Task: estimate the SCAN result for Sb substituting for Se (site 3 of 3) in a sheet of Hf2SnS3Se3 (1 in 9) (remark: doubtful).
Answer: calculated largest eigenvalue gap in the neighborhood of the Fermi level 0.266 eV

Q: What does LDA+U give for monoclinic I₂O₆Zn in #4?
A: The calculated largest eigenvalue gap in the neighborhood of the Fermi level is 3.326 eV and the calculated HOMO-LUMO gap is 3.326 eV.
Experimentally, it has an optical gap of 3.9 eV (at room temperature, by optical absorption).

Task: estimate the vdW-DF2 result for monoclinic HfO₄Ti in #8.
Answer: calculated largest eigenvalue gap in the neighborhood of the Fermi level 2.967 eV and calculated HOMO-LUMO gap 2.967 eV
When HfO4Ti (orthorhombic, Pbcn) is measured, the optical gap is 3.42 eV (film, annealed, indirect allowed transition, XPS Hf:Ti 0.38:0.62, optical absorption).

Task: estimate the PBEsol result for Ge9Si in I-4m2.
Answer: calculated largest eigenvalue gap in the neighborhood of the Fermi level 0.217 eV and calculated HOMO-LUMO gap 0.217 eV

Task: estimate the HSE06@PBE result for substitutional Hg on the Li site (Hg_Li) in ferroelectric LiO₃Ta in #161 (1 in 8).
Answer: calculated largest eigenvalue gap in the neighborhood of the Fermi level 3.550 eV, calculated HOMO-LUMO gap 1.058 eV, net μ_spin per cell 1 Bohr magnetons and largest atomic spin magnetic moment 0.356 Bohr magnetons
In the lab, undoped LiO3Ta (R3c) shows a band gap of 4.7 eV.

Task: estimate the HSE06@PBE result for a neutral N interstitial in GaAl3N4 in P-42m (under -3% of biaxial strain in the (001) plane, 32-atom cell) (remark: doubtful).
Answer: calculated largest eigenvalue gap in the neighborhood of the Fermi level 1.726 eV
As measured, Al0.75Ga0.25N (alloy, wurtzite, P63mc) has a band gap of 5.25 eV (film, 300 K, deep-UV photoluminescence).

Q: What does LAK give for a neutral Cd vacancy defect (Vac_Cd) in cadmoselite (CdSe) (36-atom cell) (remark: doubtful: the moment doesn't fit the electron count, so bands are partly filled on this k-mesh)?
A: The calculated largest eigenvalue gap in the neighborhood of the Fermi level is 1.394 eV and the calculated HOMO-LUMO gap is 0.000 eV.
Experimentally, undoped CdSe (α, P63mc) has a band gap of 1.74 eV (298 K).

Q: What does HSE03 give for trigonal Mo₂SSe₃ in #156?
A: The calculated largest eigenvalue gap in the neighborhood of the Fermi level is 1.010 eV and the calculated HOMO-LUMO gap is 1.010 eV.